Compound	Symmetry	System	Method	Remark	Result	lab value
Mn12F23	Cmmm	-	r2SCAN+U+rVV10	-	bipolar splitting 0.00 eV	-
SrMgSnS4	I-4	-	DFT (PBE)	-	V/N 26.5 Å³/atom	-
half-Heusler LaPdBi	-	-	r2SCAN meta-GGA	-	ρ 9.09 g/cm^3; energy relative to competing phases -95 meV atom⁻¹; E_coh 4.54 eV per atom	-
MgVO3	I4_1/amd	element: V	PBEsol+U+V (U and V by linear response)	-	largest magnetic moment on any atom calculated with PBEsol+U+V 0.72 μ_B	-
ThFe2B2	I4/mmm	-	DFT (PBEsol)	-	magnetic moment 0.00 μB per atom	-
LiTi2O2	R-3m	-	r2SCAN meta-GGA	-	ρ 4.16 g/cm^3; E_coh 5.67 eV per atom; D(E_F) 0.368 per eV per atom	-
SrCdOsO5	C2/c	-	r2SCAN meta-GGA	-	site magnetic moment (max.) 0.77 μ_B; J_s 0.00 T; FM stabilisation energy against the most favourable competing order -52 meV per magnetic atom	-
GdYF6	P2_1/m	-	r2SCAN meta-GGA	-	ρ 6.10 g/cm^3; energy relative to competing phases 1 meV atom⁻¹; E_coh 6.12 eV per atom	-
Co2RhCl6	Pnnm	-	r2SCAN+rVV10	-	V/N 19.6 Å³/atom	-
FeTiO4	Cmmm	-	r2SCAN+rVV10	-	ρ 4.61 g/cm^3; E_coh 5.90 eV per atom	-
CeCo2As2	I4/mmm	-	r2SCAN meta-GGA	the magnetic order is undecided	magnetic moment 0.29 μB per atom	saturation moment per atom = 0.2 μB (single crystal, 2 K, magnetization against field)
SrFeReN4	P-42c	-	a test of r2SCAN's magnetic order (no splitting calculated)	-	average altermagnetic splitting ⟨ΔE⟩ from HSE06 0.000 eV	-
Sc3PS2I2	Immm	-	r2SCAN+rVV10	-	ρ 3.82 g/cm^3; energy relative to competing phases 24 meV atom⁻¹; E_coh 4.96 eV per atom	-
CaRhIrAs2	I-4m2	-	r2SCAN meta-GGA	-	calculated energy band gap 0.00 eV	-
Tl2O	R-3m	-	rev-vdW-DF2	-	V/N 23.7 Å³/atom	volume = 22.51 Å³/atom (diffraction)
CeScN2	R-3m	-	r2SCAN meta-GGA	-	site magnetic moment (max.) 0.45 μ_B; J_s 0.00 T; absolute DOS spin polarization at E_F 0.0 %; FM stabilisation energy against the most favourable competing order -4.7 meV per magnetic atom	-
CsMg3CdBi3	Pmm2	-	r2SCAN+rVV10	-	bulk modulus B 25 GPa	-
Li2ZnV3O8	R3	-	r2SCAN+U	-	ΔE_f -2.36 eV per atom	-
PdSn	P6_3/mmc	-	r2SCAN meta-GGA	-	V/N 20.1 Å³/atom	PdSn (Pnma): volume = 18.74 Å³/atom (diffraction)
Hg3SeS3	P-1	-	HSE06 hybrid DFT	-	calculated energy band gap 2.08 eV	-
Ag3Co2F7	P1	start: HSE06	G0W0 from HSE06	-	G₀W₀(HSE06) fundamental gap 3.92 eV; spin-conserving E_g^dir (G0W0/HSE06) 3.92 eV; CBM exchange splitting (G0W0, HSE06 starting point) 0.00 eV; valence band edge spin splitting (HSE06+G0W0) 0.00 eV	-
Na3MgNbO5	P1	-	HSE06 hybrid DFT	-	calculated smallest direct gap 5.58 eV	-
La2ZnAs4	I-4m2	-	r2SCAN meta-GGA	-	calculated energy band gap 0.00 eV	-
MgSiF6	I4/m	-	r2SCAN0	-	calculated smallest direct gap 11.58 eV; ρ 2.96 g/cm^3; energy relative to competing phases -68 meV atom⁻¹	-
Ta3AlC2	P6_3/mmc	-	r2SCAN meta-GGA	-	ρ 12.45 g/cm^3; energy relative to competing phases -16 meV atom⁻¹; E_coh 7.77 eV per atom; D(E_F) 0.07 per eV per atom	density = 12.2 g/cm³ (theoretical density from lattice parameters)
GaPO4	C2/m	-	DFT (PBE)	-	V/N 10.5 Å³/atom	GaPO4 (P3121): volume = 12.60 Å³/atom (173 K, diffraction)
Sr(BrO3)2·H2O	C2/c	-	r2SCAN+rVV10	-	ρ 3.91 g/cm^3; energy relative to competing phases 68 meV atom⁻¹; E_coh 3.32 eV per atom	density = 3.773 g/cm³
CaNi2Ge2	I4/mmm	-	DFT (PBE)	-	ρ 5.97 g/cm^3; energy relative to competing phases -44 meV atom⁻¹; E_coh 4.32 eV per atom; D(E_F) 0.63 per eV per atom	-
Lu2ZrO4(SeO4)	I-4	-	HSE06 hybrid DFT	-	calculated energy band gap 4.64 eV	-
SrRhF6	R-3m	-	r2SCAN meta-GGA	the magnetic order is undecided	site magnetic moment (max.) 0.58 μ_B; J_s 0.11 T; FM stabilisation energy against the most favourable competing order 0.0 meV per magnetic atom	-
Na4CuMn5O10	C2/m	-	r2SCAN meta-GGA	-	ΔE_f -1.92 eV per atom	-
CaLuPd6Ge	P21/m	-	r2SCAN meta-GGA	-	frequency of the softest optical mode at the Brillouin-zone center 52 1/cm; highest Γ-point phonon frequency without LO–TO splitting 294 1/cm	-